Task: estimate the TASK result for orthorhombic In1 Lu1 O3 in Imma, no. 74.
Answer: computed E_g^dir 3.613 eV

Q: What does DD-r2SCANH give for Cu3VSSe3 in R3m?
A: The computed E_g^dir is 2.321 eV.

Task: estimate the BEEF-vdW result for rhombohedral As1 Ga1 In4 P4 in R3m, no. 160.
Answer: computed E_g^dir 0.170 eV

Task: estimate the AM05+U result for MgZn5O6 in P-3m1 (at 12 GPa).
Answer: computed E_g^dir 2.640 eV

Q: What does AM05 give for rhombohedral Bi1 Ga1 O6 Zn2 in R3, no. 146?
A: The computed E_g^dir is 0.265 eV.

Q: What does HSE12 give for trigonal Al2 N3 Sc1 in P3m1, no. 156 (at a pressure of 8 GPa)?
A: The computed E_g^dir is 4.662 eV.

Task: estimate the LDA result for rhombohedral C5 P4 in R3c, no. 161 (at a pressure of 1 GPa).
Answer: computed E_g^dir 2.326 eV

Task: estimate the r²SCAN result for PbMgSeTe in R3m.
Answer: computed E_g^dir 1.436 eV

Q: What does HISS+SOC give for baddeleyite-type HfO2 (+1.5% [100]/[010] shear strain)?
A: The computed E_g^dir is 6.598 eV.
Experiment gives unstrained HfO2 (monoclinic, P21/c) a smallest direct gap of 5.61 eV (powder, 300 K, diffuse reflectance).

Task: estimate the optPBE-vdW result for ferroelectric LiNbO3.
Answer: computed E_g^dir 3.555 eV
As measured, it has a smallest direct gap of 3.8 eV (single crystal, optical absorption).

Q: What does HSE give for rhombohedral Al7 As3 Bi2 P2 in R3m, no. 160?
A: The computed E_g^dir is 0.527 eV.

Task: estimate the LAK result for Ba2MgS2I2 in I4/mmm.
Answer: computed E_g^dir 3.291 eV